First-principles data

tetragonal PbCsClBr2 in P4/mmm (uniaxially strained by -3% along [100]) was studied in PET-OMAD-S (machine-learned potential), where its volume equals 38.0 Å³/atom.
orthorhombic V3FeLi2O8 in Cmc2_1 was studied in PBE+U, where its volume equals 10.4 Å³/atom.
Within GGA-PBEsol, trigonal CSi3O8 in P3m1 is found to have a volume of 15.2 Å³/atom.
Within GGA-PBE, lanthanum dititanate pyrochlore (uniaxially strained by -3% along [110]) is found to have a volume of 12.9 Å³/atom. Experiment gives unstrained La2Ti2O7 (P21) a volume of 12.65 Å³/atom (diffraction).
Within GGA-PBEsol, LaLuO3 in R-3c (at 4 GPa) is found to have a volume of 14.1 Å³/atom.
Within SevenNet-0 (machine-learned potential), CsCl-type IrGa in Pm-3m is found to have a volume of 14.4 Å³/atom. In experiments on it, the volume is 13.55 Å³/atom (diffraction).
trigonal Zn8S7Se in P3m1 was studied in PET-OMAD-S (machine-learned potential), where its volume equals 19.6 Å³/atom.
trigonal GaAlIn2SSe3 in P3m1 (uniaxially strained by -0.8% along [1-100]) was studied in PET-MAD-S 1.6+D3(BJ) (machine-learned potential), where its volume equals 26.0 Å³/atom.
rhombohedral indium gallium zinc oxide in R3m (-0.8% isotropic strain within the (0001) plane) was studied in r2SCAN+rVV10, where its volume equals 11.5 Å³/atom.
In4NPAs2 in Pm was studied in PBEsol+D3, where its volume equals 23.8 Å³/atom.
monoclinic Y2Rb2S3O in Pm was studied in GGA-PBE, where its volume equals 25.8 Å³/atom.
hexagonal Rh3W in P6_3/mmc was studied in rSCAN, where its volume equals 14.0 Å³/atom. Measurements on it find a volume of 14.00 Å³/atom (diffraction).
Within GGA-PBEsol, rhombohedral lithium manganese(II) phosphate in R-3 (remark: not the ground state) is found to have a volume of 11.8 Å³/atom. In the lab, LiMnPO4 (Pnma) shows a volume of 10.81 Å³/atom (diffraction).
beta-cristobalite silicon(IV) oxide in Fd-3m (uniaxially strained by +2.4% along [001]) was studied in r2SCAN meta-GGA, where its volume equals 17.0 Å³/atom. When unstrained SiO2 (Fd-3m) is measured, the volume is 15.04 Å³/atom (diffraction).
MnPtGa in P63/mmc was studied in optB86b-vdW, where its volume equals 14.5 Å³/atom. Experimentally, it has a volume of 15.08 Å³/atom (diffraction).
CdHgSTe in P2 (-1.5% biaxial strain in the (100) plane) was studied in PET-OMat-S (machine-learned potential), where its volume equals 27.9 Å³/atom.
cristobalite-type boron orthophosphate (uniaxially strained by +0.5% along [100]) was studied in PBE+D3(BJ), where its volume equals 10.2 Å³/atom. In the lab, unstrained BPO4 (I-4) shows a volume of 10.38 Å³/atom (diffraction).
Within rigid-ion Morse (force field), trigonal ZnMgO2 in P3m1 (uniaxially strained by -1% along [0001]) is found to have a volume of 11.8 Å³/atom.
Within r2SCAN meta-GGA, trigonal ZnHgCdTe3 in P3m1 is found to have a volume of 32.9 Å³/atom.
rhombohedral NbSi6C7 in R3m (-1% isotropic strain within the (0001) plane) was studied in r2SCAN meta-GGA, where its volume equals 10.7 Å³/atom.
tetragonal lead(II) titanate in P4mm (-1.5% isotropic strain within the (110) plane) was studied in GGA-PBEsol, where its volume equals 12.3 Å³/atom. Experiment gives unstrained PbTiO3 (P4mm) a volume of 12.68 Å³/atom (298 K, diffraction).
Within MACE-MPA-0 (machine-learned potential), tetragonal BiZrBaNaO6 in P4/nmm (uniaxially strained by -1% along [110]) is found to have a volume of 15.1 Å³/atom.
Within GGA-PBE, rhombohedral RhRu in R-3m is found to have a volume of 13.9 Å³/atom.
tetragonal Ti2PbSrO6 in P4mm was studied in PBE+U (remark: doubtful), where its volume equals 12.6 Å³/atom.
Within GGA-PBEsol, monoclinic Pd3ZrSi3Ge in Pm is found to have a volume of 15.4 Å³/atom.
Within rev-vdW-DF2, trigonal MoWSe3Te in P3m1 is found to have a volume of 21.7 Å³/atom.
Within GGA-PBEsol, A15 GaMo3 is found to have a volume of 14.8 Å³/atom. When it is measured, the volume is 15.05 Å³/atom (35 K, diffraction).
Within GGA-PBEsol, NiAs-type CrTe in P63/mmc is found to have a volume of 20.9 Å³/atom. As measured, it has a volume of 21.31 Å³/atom (diffraction).
chalcopyrite silver aluminium diselenide was studied in PET-OMAD-S (machine-learned potential), where its volume equals 24.1 Å³/atom. When AgAlSe2 (I-42d) is measured, the volume is 23.83 Å³/atom (diffraction).
Within GGA-PBE, monoclinic Ag8LuKSb4 in C2/m (external pressure of 1.5 GPa) is found to have a volume of 22.2 Å³/atom.
monoclinic Ge5SSe2Te2 in Cm was studied in DFT-LDA, where its volume equals 22.8 Å³/atom.
Within GGA-PBEsol, monoclinic AlCo8Ta3 in C2/m is found to have a volume of 11.8 Å³/atom.